DFT results

crystal & symmetry & case & theory & result & measured \\
\hline
HP3-SiS2 & - & - & HSE06@PBE & calculated minimum direct band gap 4.095 eV & - \\
B2NP & P3m1 & +2.4% uniaxial strain along [1-100] & GFN1-xTB (tight binding) & atomic volume 9.1 Å³/atom & - \\
2H-GeC & - & +2% biaxial strain in the (0001) plane & GFN1-xTB (tight binding) & calculated minimum direct band gap 2.689 eV & - \\
TiHfCAs & P3m1 & - & PET-MAD-S 1.6 (machine-learned potential) & atomic volume 14.6 Å³/atom & - \\
ScYGaN3 & P3m1 & on the lattice of ScInGaN3 & SCAN & average electron effective mass 0.36 m₀ & - \\
Hf2VB6 & R-3m & - & DFT (LDA) & calculated energy gap 0.00 eV & - \\
MgZnO2 & R3m & - & DFT (r2SCAN) & calculated energy gap 2.21 eV & MgZnO2 (alloy, P63mc): band gap 4.5 eV (film) \\
3C-SiC & F-43m & -3.6% biaxial strain in the (001) plane & GFN1-xTB (tight binding) & energy relative to the unstrained structure 33.54 meV per atom; average in-plane stress (tensile positive) -13.67 GPa & - \\